First-principles data

Formula & Symmetry & Case & Functional & Result & measured \\
\hline
Zr3AlS & Cmcm & - & r²SCAN+SOC & density of states within about 0.2 eV of the Fermi energy 0.666 states/eV per atom & - \\
C1b NiMnSb & - & under biaxial strain of +2.25% in the (001) plane & LDA & density of states within about 0.2 eV of the Fermi energy 0.281 states/eV per atom; mean Fermi velocity ⟨v$_F$⟩ 7.242 10⁵ m/s; near-E$_F$ spin polarization 69.68 %; maximum atom-resolved spin moment 3.435 Bohr magnetons; total energy per atom referenced to zero strain 9.639 meV atom⁻¹; ⟨σ$_∥$⟩ (tension positive) 4.399 GPa & unstrained NiMnSb (F-43m): ordered moment 3.85 μB (for Mn, XMCD sum rules) \\
Mn3FeHg2Al2 & Fmmm & on the lattice of Mn3FeZn2Al2 & PBEsol & density of states within about 0.2 eV of the Fermi energy 0.568 states/eV per atom; near-E$_F$ spin polarization -51.68 %; polycrystalline shear modulus in the Voigt-Reuss-Hill approximation 93.14 GPa; aggregate Young's modulus Y (VRH) 248.3 GPa; maximum atom-resolved spin moment 2.492 Bohr magnetons; Poisson's ratio (Voigt–Reuss–Hill average) 0.333 & - \\
Fe$_2$Co$_2$Pd$_3$ & R3m, #160 & under biaxial strain of +2.4% in the (0001) plane & SOGGA & density of states within about 0.2 eV of the Fermi energy 0.988 states/eV per atom; near-E$_F$ spin polarization -64.42 %; maximum atom-resolved spin moment 2.865 Bohr magnetons & - \\
La2Ir4GaGe3 & P-4m2 & - & PBEsol & density of states within about 0.2 eV of the Fermi energy 0.613 states/eV per atom & - \\
PdAl2 & Fm-3m & at 16 GPa & r2SCAN & density of states within about 0.2 eV of the Fermi energy 0.344 states/eV per atom; mean Fermi velocity ⟨v$_F$⟩ 11.40 10⁵ m/s & - \\
Cd3Zn2Se3Te2 & R3m & at 4 GPa & r2SCAN & density of states within about 0.2 eV of the Fermi energy 0.208 states/eV per atom & - \\
Cu$_7$Tl & Fm-3m, #225 & - & r2SCAN & density of states within about 0.2 eV of the Fermi energy 0.232 states/eV per atom & - \\